When Ga1 In1 N3 Sc1 [#156] is calculated with SCAN (remark: doubtful), the mh* (harmonic average over directions) is 0.675 mₑ.
We ran PBEsol on Ge1 In2 O7 Si1 [#8] and found that its theoretical band gap is 2.17 eV.
When La1 Nb2 O8 Y1 [#3] (+0.75% biaxial strain in the (100) plane) is calculated with PBEsol, the electron effective mass is 1.81 mₑ.
We ran PBE on rock-salt lithium fluoride (+0.5% biaxial strain in the (001) plane) and found that its wavenumber of the lowest-lying optical phonon at the Brillouin zone centre (negative if imaginary) is 257.2 cm⁻¹, its ⟨ε∞⟩ is 2.043, its zero-frequency electronic refractive index (directional average) is 1.429 and its signed birefringence (nε − nω) is 0.000. Experimentally, unstrained LiF (Fm-3m) has an electronic permittivity of 1.96 and a refractive index of 1.39 (average index).
We ran PBEsol on TiRu2Ir [P4/mmm] and found that its mass density is 13.03 g/cm3, its average nearest-neighbor distance is 2.685 angstrom, its lattice constant a is 2.721 angstrom, its lattice parameter c is 7.617 angstrom and its mean bond length between the Ir site and its 8 nearest neighbours is 2.673 angstrom.
We ran PBE+D3(BJ) on Bi1 K1 O2 [#99] (remark: without LO-TO splitting) and found that its maximum zone-center phonon frequency (no LO-TO splitting) is 313 cm⁻¹.
When C1 N3 Nb1 W3 [#156] is calculated with PET-OMat-S (machine-learned potential) (remark: without LO-TO splitting), the maximum zone-center phonon frequency (no LO-TO splitting) is 709 cm⁻¹.
We ran Tersoff (force field) on wurtzite zinc(II) oxide (+2% uniaxial strain along [1-100]) and found that its strain energy is 1.658 meV per atom and its uniaxial stress (tension positive) is 2.076 GPa.
When Sr2BiTaO6 [I4/m] is calculated with SevenNet-0 (machine-learned potential), the wavenumber of the lowest-lying optical phonon at the Brillouin zone centre (negative if imaginary) is -128.0 cm⁻¹.
We ran PBEsol on In2 O6 Si1 Zn1 [#187] and found that its theoretical band gap is 0.00 eV.
When As4 Mn3 W2 [#194] is calculated with PBE, the heat of formation is 0.07 eV/atom.
When Au2 Cu2 In3 Sn1 [#25] (-0.5% biaxial strain in the (001) plane) is calculated with PW91, the density of states within about 0.2 eV of the Fermi energy is 0.328 states/eV per atom.
We ran LDA on Cl8 In1 Ta1 [#3] (remark: doubtful: it relaxed to a cell whose proportions differ from the given one's by over 8%) and found that its mh* (harmonic average over directions) is 1.644 mₑ.
We ran PBEsol on Ga3 N6 Sc2 Y1 [#8] and found that its electron effective mass is 0.51 mₑ.
When Nb1 Se3 Sn2 Te3 [#156] is calculated with PBE+D3(BJ), the mass density is 6.758 g/cm3, the average nearest-neighbor distance is 2.765 angstrom, the lattice constant a is 3.781 angstrom, the lattice parameter c is 18.85 angstrom and the mean bond length between the Nb site and its 6 nearest neighbours is 2.739 angstrom.
When ilmenite-type lithium metaarsenate [#148] (-0.8% biaxial strain in the (0001) plane) is calculated with PET-OMAD-S (machine-learned potential), the cell volume per atom is 9.6 Å³/atom. In experiments on unstrained LiAsO3 (R-3), the volume is 9.48 Å³/atom (diffraction).